| Compound | Symmetry | Case | Functional | Remark | Result | experimental value |
|---|---|---|---|---|---|---|
| B2 ZnCu | - | under biaxial strain of -3.6% in the (110) plane | SevenNet-l3i5 (machine-learned potential) | - | volume 13 A^3/atom | unstrained ZnCu (Pm-3m): volume 12.77 Å³/atom (diffraction) |
| Sb₂Se₃ | Pnma, no. 62 | under biaxial strain of -1.5% in the (100) plane | HSE06@PBE | - | computed E_g (direct) 1.198 eV | unstrained Sb2Se3 (orthorhombic, Pnma): smallest direct gap 1.17 eV (298 K) |
| WMoO₅ | Amm2, no. 38 | - | PET-OMat-S (machine-learned potential) | - | lowest optical phonon frequency at Γ (imaginary shown as negative) 79.65 cm-1 | - |
| SnMgO2 | - | sheet | PBE+SOC | doubtful | conduction band minimum below the vacuum level 0.9 eV | - |
| Al₅Ni₄Pt | P4/mmm, no. 123 | - | r²SCAN | - | volume 12 A^3/atom | - |
| MoCo2Al | Fm-3m | +3% uniaxial strain along [001] | PBE | - | density of states N(E) averaged over approximately E_F ± 0.2 eV 0.925 states/eV per atom; Fermi velocity averaged over the Fermi surface 2.430 10⁵ m/s; spin polarisation of the electronic states near the Fermi level 6.05 %; largest on-site spin moment 1.025 μ_B | - |
| Sc₂Se₂Te | - | two-dimensional structure | PBE | - | conduction band minimum below the vacuum level 4.5 eV | - |
| Nb₅TaCN₅ | P3m1, no. 156 | - | r²SCAN | - | volume 11 A^3/atom | - |